* K$_2$TeS$_4$ (space group C2/m): HSE06 theoretical electronic band gap 2.41 eV
* Ho$_4$AlS$_2$ (space group Cmcm), (130)-oriented surface: r²SCAN+rVV10 surface energy 1.11 J/m²
* wurtzite ZnSe (space group P63mc): AFQMC on the volume (with the RPA's size correction) AFQMC bulk modulus 65.2 GPa, AFQMC atomic volume 22.79 Å³ per atom, AFQMC volume correction 0.1 %; vs experimental value: volume 22.39 Å³/atom (diffraction); ZnSe (F-43m): bulk modulus 62.5 GPa
* SrV$_2$H$_6$ (space group P6/mmm): r2SCAN formation energy per atom -0.41 eV atom⁻¹
* Cu2MgSnTe4 (space group I-4): r²SCAN+rVV10 volume 29.6 Å³ per atom
* Fe2Co (space group I4/mmm), (103) surface: r2SCAN surface energy 2.68 J/m²
* VMn$_2$B$_4$ (space group Immm): r2SCAN theoretical electronic band gap 0.00 eV
* MnCoAl$_2$ (space group P4/mmm), (001)-oriented surface: r2SCAN surface energy 1.87 J/m²
* WO(PO$_4$) (space group P2$_1$): r²SCAN+U+rVV10 magnetic moment 0.14 μ_B/atom
* La$_4$Al$_3$O$_{10}$ (space group I4/mmm): r2SCAN shear modulus 113 GPa, Young's modulus 284 GPa
* K$_3$Ga$_2$As$_2$ (space group Immm), (001)-oriented surface: r2SCAN E$_{vac}$ − E$_F$ 1.55 eV
* HgGa$_2$Se$_3$ (space group Pmma): r2SCAN formation energy per atom -0.43 eV atom⁻¹
* CaPtO3 (space group Cmcm): r2SCAN magnetic moment 0.00 μ_B/atom
* MnGa$_4$ (space group Im$\bar{3}$m): r2SCAN volume 17.3 Å³ per atom
* Ga$_2$GeO$_5$ (space group Pnnm): r2SCAN magnetic moment 0.00 μ_B/atom
* LiCa$_3$OsO$_6$ (space group R$\bar{3}$c), (01$\bar{1}$2)-oriented surface: r2SCAN surface energy 1.18 J/m²
* CrGeO$_4$ (space group I4$_1$md): r²SCAN+U compression modulus 255 GPa
* Sc$_2$Ti$_2$O$_7$ (space group C2/m): AFQMC on cohesion (against r²SCAN) AFQMC correction to the cohesive energy -0.12 eV atom⁻¹
* Ti$_3$Sn (space group Pm$\bar{3}$m): a learned potential, Reuss's bound at 300 K, on a structure that the potential relaxed and DFT didn't bulk modulus in the Reuss approximation at 300 K computed with a machine-learned force field 112.2 GPa
* ferroelectric KH$_2$AsO$_4$: r2SCAN volume 13.1 Å³ per atom
* Ti$_4$GeN$_3$ (space group P6$_3$/mmc), (20$\bar{2}$3)-oriented surface: r2SCAN surface energy 1.89 J/m²
* BaAl$_2$O(BO$_3$)$_2$ (space group R32): HSE06 theoretical electronic band gap 6.39 eV; vs experimental value: optical gap 6.19 eV
* Fe$_4$Al$_3$ (space group P1): r2SCAN (remark: the magnetic order is undecided) maximum magnetic moment on an individual atom 2.80 μ_B, μ$_{0M}$ 0.00 T, magnitude of the spin polarisation of the Fermi-level density of states 0.00 %
* Ag2MgScF7 (space group Imm2): HSE06 theoretical electronic band gap 4.10 eV